Simulation summary

| formula | symmetry | system | method | remark | result | observed |
|---|---|---|---|---|---|---|
| Bi2OSI2 | P-4m2 | - | PBE+D3(BJ) | - | direction-averaged hole mass mh (harmonic mean) 0.880 m_e | - |
| W4Se7Te | P3m1 | -4.5% biaxial strain in the (0001) plane | PBE+D3(BJ) | - | unit-cell parameter a 3.158 Å; cell length c 26.30 Å; density 10.35 g/cm³; mean nearest-neighbour (NN) spacing 2.530 Å; minimum first-shell coordination distance d_min of Se 2.509 Å; longest Se bond length in the first coordination shell 2.517 Å | - |
| Cu2HfSrSb4 | P4mm | at 2 GPa | PW91 | - | V/N 22.9 A^3/atom | - |
| TaAlMg2O6 | Fm-3m | - | r2SCAN+rVV10 | - | ΔEf -2.75 eV/atom | - |
| InSc2BN4 | Cm | +1.5% biaxial strain in the (010) plane | r2SCANh | - | computed bandgap energy 1.70 eV | - |
| Zn2Ca3SrN4 | Amm2 | - | PBEsol | - | V/N 16.4 A^3/atom | - |
| InCuAgCo3 | P-6m2 | at 2.5 GPa | PBEsol | - | N(E) within ~0.2 eV of EF 1.379 states/eV per atom; DOS spin polarization near EF -70.79 %; maximum atom-resolved spin moment 1.556 μB | - |
| moissanite-6H (silicon carbide) | - | - | LDA | - | ΔE relative to R3m -0.17 meV per atom | - |
| ScInO3 | P6_3/mmc | at 3 GPa | PBEsol | - | unit-cell parameter a 3.414 Å; cell length c 12.44 Å; density 5.494 g/cm³; mean nearest-neighbour (NN) spacing 2.070 Å; average Sc-site bond length (5 nearest neighbors) 2.020 Å | - |
| bismuth antimonide | F-43m | - | PBEsol | doubtful: it includes the strain energy of another functional's geometry | ΔE relative to R3m 316.8 meV per atom | - |
| SiGa | I-4m2 | - | PET-OMat-S (machine-learned potential) | - | ΔEf 0.26 eV/atom | - |
| Ge3C | P3m1 | - | PBE | - | unit-cell parameter a 3.639 Å; cell length c 6.172 Å; density 5.392 g/cm³; mean nearest-neighbour (NN) spacing 2.146 Å; minimum first-shell coordination distance d_min of Ge 2.021 Å; longest Ge bond length in the first coordination shell 2.486 Å | - |
| Ga3InTe4 | P3m1 | +1% uniaxial strain along [1-100] | MACE-MPA-0+D3(BJ) (machine-learned potential) | - | V/N 30.5 A^3/atom | - |
| Al4P3As | I-42m | -0.5% biaxial strain in the (001) plane | PBEsol | without LO-TO splitting | highest optical phonon frequency at Γ 432 cm^-1 | - |
| ScYN2 | C2/m | +1.6% uniaxial strain along [100], other dimensions held | PBEsol | - | computed bandgap energy 0.00 eV | - |
| Cu2IrGa | Fm-3m | at 10 GPa | PBEsol | - | unit-cell parameter a 5.816 Å; density 13.14 g/cm³; mean nearest-neighbour (NN) spacing 2.518 Å; minimum first-shell coordination distance d_min of Ir 2.518 Å; longest Ir bond length in the first coordination shell 2.518 Å; volume change -4.343 % | - |
| SnCdCu2O4 | P-3m1 | - | r2SCAN | - | magnetic moment 0.07 μB/atom | - |
| GeSi2N4 | Pm | -1.2% biaxial strain in the (100) plane | PET-OMAD-S (machine-learned potential) | - | V/N 10.9 A^3/atom | - |
| alpha-Ga2O3 | R-3c | -0.5% biaxial strain in the (0001) plane | PET-OMAD-S (machine-learned potential) | - | V/N 9.7 A^3/atom | unstrained Ga2O3 (C2/m): volume = 10.44 Å³/atom (273 K, diffraction) |
| HfTi2Si2 | I4/mmm | +2.4% biaxial strain in the (110) plane | PET-OMat-S (machine-learned potential) | - | energy difference ΔE with respect to the unstrained lattice 15.30 meV per atom; ⟨σ∥⟩ (tension positive) 5.810 GPa | - |
| ruthenium disulfide | P6_3/mmc | - | PBE | doubtful: it includes the strain energy of another functional's geometry | energy relative to the pyrite phase 442.8 meV per atom | - |
| NbC | P63/mmc | on the lattice of NbN | LDA | - | N(E) within ~0.2 eV of EF 0.535 states/eV per atom; average vF 4.438 10⁵ m/s | - |
| NbVSiGe | Pmmm | - | PET-MAD-S 1.6 (machine-learned potential) | - | lowest zone-center optical phonon frequency (negative if imaginary) -89.79 cm^-1 | - |
| Al2GaInN4 | P-4m2 | - | r2SCAN | - | effective mass of electrons 0.23 m_e | - |